Within HSE06@PBE, O6Sb2Sn (#146) (under uniaxial strain of +0.5% in the [11-20] direction) is found to have a calculated band gap of 2.26 eV. Within DFT-HSE06, GeO4Ti (#65) is found to have a calculated band gap of 2.91 eV. ILi (#186) (biaxially strained by -0.75% in the (0001) plane) was studied in GLLB-SC, where its calculated band gap equals 7.39 eV. As measured, ILi (P63mc) has an optical gap of 6.12 eV (film, exciton spectrum). Within GW (G₀W₀@PBE), BN (#187) (external pressure of 0.5 GPa) is found to have a calculated band gap of 5.95 eV. When BN (P-6m2) at ambient pressure is measured, the optical gap is 6.04 eV (deep-UV cryogenic micro-photoluminescence of the exciton). Within DFT-HSE06, FeSi-type RuSi (P213) is found to have a calculated band gap of 0.73 eV. Experimentally, RuSi (P213) has a band gap of 0.31 eV (activated resistivity). Br3S2SbSn2 (#36) was studied in HSE06@PBE, where its calculated band gap equals 1.39 eV. LiO6Pb2Re (#225) was studied in HSE06@PBE, where its calculated band gap equals 2.46 eV. fluorite-type Al2Cu was studied in PBE+D3(BJ), where its calculated band gap equals 0.00 eV. Experiment gives Al2Cu (Al2Cu type, I4/mcm) a band gap of 0 eV (a metal, no gap). ordered W0.5Mo0.5O3 (#51) (+2% (100) biaxial strain, out-of-plane dimension fixed) was studied in DFT-PBE, where its calculated band gap equals 0.17 eV. AgCl2K (#123) was studied in WC, where its calculated band gap equals 1.22 eV. half-Heusler TaFeSb (F-43m) (+1% biaxial strain in the (001) plane, other dimensions held) was studied in GW (G₀W₀@PBE), where its calculated band gap equals 0.55 eV. As measured, unstrained TaFeSb (F-43m) has a band gap of 0.53 eV (room-temperature FTIR reflectance). An atomically thin sheet of BiS6Sb3 (+1.6% in-plane biaxial strain) was studied in DFT-HSE06, where its calculated band gap equals 1.11 eV.